Simulation summary

Formula	Symmetry	Case	observed	Theory	Remark	Result
scandium nickel rhodium boride (Sc2Ni5RhB4)	Cmmm, no. 65	-	-	DFT (PBEsol)	-	polycrystalline transverse sound velocity 4.223 km s⁻¹; elastic-constant Debye temperature TD 637.1 K
PdPt5Ag2	Immm	+1.6% uniaxial strain along [001]	-	r2SCAN meta-GGA	-	cell length a 5.504 Å; cell parameter along the b axis 5.519 Å; lattice constant c 8.242 Å; calculated density 17.21 g/cm³; mean nearest-neighbour distance 2.752 Å; minimum first-shell distance around Ag 2.752 Å
delafossite CuAlO2	R-3m, no. 166	-	thermal conductivity 3.5 W/(m K) (delafossite, 298 K, bulk material), thermal conductivity 3.5 W/(m K) (delafossite, 298 K)	DFT (PBEsol)	-	lowest zone-centre optic mode frequency (negative when imaginary) 152.2 1/cm; isotropic average of the lattice thermal conductivity tensor at room temperature 61.43 W/m-K; lattice contribution to the thermal conductivity normal to the c axis at room temperature 55.17 W/m-K; lattice thermal conductivity κL along c at room temperature 73.94 W/m-K; lattice thermal conductivity (κxx + κyy + κzz)/3 at room temperature with one isotope per element 62.31 W/m-K
intermetallic Au3Cu	I4/mmm, no. 139	-	-	HSE06 hybrid DFT	without LO-TO splitting	maximum zone-center phonon frequency (no LO-TO splitting) 152 1/cm
PtSeO4	I-4, no. 82	-	-	r2SCAN meta-GGA	doubtful: two programs disagree under PBEsol	calculated density 6.930 g/cm³; mean nearest-neighbour distance 1.740 Å; average distance from the Se site to its 4 nearest neighbors 1.685 Å
RbYTe2	P-3m1	-	-	sX-LDA	-	computed Eg^dir 2.081 eV
zirconium silicide (Zr5Si)	R32, no. 155	-	-	DFT (PBEsol)	-	volume per atom 20.6 Å3/atom
rutile-type RuO2	-	+5.4% shear, axes [110] and [001]	-	GFN1-xTB (tight binding)	-	strain energy per atom 7.178 meV atom⁻¹; shear stress σs 4.005 GPa
In2SeS	P2/m	-	-	vdW-DF-C09	-	volume per atom 27.9 Å3/atom
InAl4P3As2	Imm2, no. 44	-	-	rSCAN	doubtful	me* 0.33 m_e
ZnTlAlSe3Te	P1, no. 1	(001)-plane biaxial strain: -0.5%	-	GLLB-SC	-	computed Eg^dir 1.245 eV
intermetallic Nb3CuRh2	C2/m, no. 12	-	-	HSE06 hybrid DFT	-	ΔHf -0.30 eV per atom
intermetallic Ti5NbRh2	P-4m2, no. 115	-	-	PET-OMAD-S (machine-learned potential)	-	c44 46.12 GPa; Hill-averaged Poisson ratio 0.358; longitudinal wave velocity of the polycrystalline aggregate 5.392 km s⁻¹; polycrystalline transverse sound velocity 2.536 km s⁻¹; elastic-constant Debye temperature TD 341.3 K
CsRb2RhF6	R-3	-	-	DFT-LDA	-	c44 7.29 GPa; maximum phonon frequency at Γ (simulation cell) 541.3 1/cm; alloy formation enthalpy from the R-3 parent compounds Cs3RhF6 and Rb3RhF6 19.27 meV atom⁻¹; Hill-averaged Poisson ratio 0.426; longitudinal wave velocity of the polycrystalline aggregate 3.134 km s⁻¹; polycrystalline transverse sound velocity 1.127 km s⁻¹
C	Fd-3m, no. 227	ε_[110] = -1%, uniaxial	unstrained C (Fd-3m): volume 5.67 Å³/atom (diffraction)	PET-OMat-S (machine-learned potential)	-	volume per atom 5.7 Å3/atom
Cd2SeS	P-4m2, no. 115	-	-	Stillinger-Weber (force field)	-	volume per atom 26.2 Å3/atom
lanthanum gallium antimonide (LaGa2Sb)	P4/mmm, no. 123	-	-	MACE-MPA-0 (machine-learned potential)	-	c44 31.60 GPa; Hill-averaged Poisson ratio 0.312; longitudinal wave velocity of the polycrystalline aggregate 3.587 km s⁻¹; polycrystalline transverse sound velocity 1.876 km s⁻¹; elastic-constant Debye temperature TD 214.6 K
CuAu2AgIn	P3m1	-	-	PET-OMat-S (machine-learned potential)	-	c11 107.2 GPa; c12 98.77 GPa; c13 64.37 GPa; c33 147.5 GPa; c44 17.22 GPa
intermetallic ZrRuPdGa	F-43m, no. 216	-	-	DFT (PBEsol)	doubtful: the cell is unstable against strain in DFT	c11 164.1 GPa; c12 200.9 GPa; c44 68.49 GPa
Ge4Si	I4/mmm	-	-	r2SCAN meta-GGA	-	ΔHf 0.51 eV per atom
Au3Hg2In3Te8	P-4	on the lattice of Ag3Hg2In3Te8	-	HSE06 hybrid DFT	-	computed Eg 0.00 eV
intermetallic Ti2AgNiAl2	P-6m2, no. 187	-	-	LAK	doubtful: it includes the strain energy of another functional's geometry	ΔHf -0.20 eV per atom
Ca2HfOS3	Immm, no. 71	-	-	HSE06 hybrid DFT	-	ΔHf -2.29 eV per atom
zirconium tin oxide (ZrSnO4)	Cmmm, no. 65	pressure: 4 GPa	-	rSCAN	-	volume per atom 12.3 Å3/atom
Cd5ZnSe4Te2	P3m1, no. 156	-	-	r2SCAN-L	-	volume per atom 30.2 Å3/atom
strontium platinum phosphide (SrPtP)	P-6m2, no. 187	-	-	HSE06 hybrid DFT	-	mean density of states in a window of roughly ±0.2 eV centred on EF 0.368 states/eV per atom; mean carrier speed at the Fermi energy 7.325 10⁵ m/s
Li3AsSe4	P-43m, no. 215	-	-	DFT (PBEsol)	-	lowest zone-centre optic mode frequency (negative when imaginary) 60.04 1/cm; isotropic average of the lattice thermal conductivity tensor at room temperature 2.957 W/m-K; lattice thermal conductivity (κxx + κyy + κzz)/3 at room temperature with one isotope per element 3.025 W/m-K
TiAgSn	P63/mmc	-	-	DFT (PBEsol)	-	electrical resistivity at 300 K 67.9 micro-ohm cm
indium gallium aluminum arsenide (InGa2Al3As6)	Pmm2, no. 25	-	-	DFT-LDA	-	computed Eg^dir 0.743 eV
In5AlP4Bi2	P3m1, no. 156	-	-	DFT (PBEsol)	without LO-TO splitting	maximum zone-center phonon frequency (no LO-TO splitting) 399 1/cm
FeWB4	Immm	-	-	DFT (PBEsol)	-	total magnetic moment per atom 0.41 μB/atom
calcium niobium oxide (Ca2Nb2O7)	C2/m, no. 12	-	Ca2Nb2O7 (Pna21): volume 12.73 Å³/atom (293 K, diffraction)	PET-OMAD-S (machine-learned potential)	-	volume per atom 15.8 Å3/atom